Calculated properties

GeSiSn2 (space group Pm) | SevenNet-0 (machine-learned potential) | formation energy: 0.10 eV per atom
BaY2Zr (space group P-6m2) | GGA-PBEsol | lowest optical phonon at the zone centre (negative if imaginary): 19.76 cm⁻¹
GaInS2, nanosheet | DFT-LDA | calculated band gap: 1.93 eV
wurtz-stannite CdLi2S4Sn, ε_biax = +3.6% in the (001) plane | r²SCAN | static dielectric constant: 8.0
Sc5YN6 (space group C2/m) | DFT-LDA | density of states within about 0.4 eV of the Fermi level: 0.046 states/eV per atom
rutile HfO2 | GGA-PBE | elastic constant C44: 104.2 GPa | transverse speed of sound in a polycrystal: 3.373 km/s | elastic Debye temperature: 480.2 K [experiment: HfO2 (P21/c): Debye temperature = 484 K (polycrystal, from elastic constants, from sonic-resonance elastic moduli)]
monoclinic AlGaO3, +1.6% [100] uniaxial strain | HSEsol | calculated smallest direct gap: 5.286 eV [experiment: AlGaO3 (alloy, R-3c): band gap = 6.45 eV (film, XPS energy-loss onset)]
IrCoNiSi6 (space group Imm2) | DFT-LDA | density of states within about 0.2 eV of the Fermi level: 0.257 states/eV per atom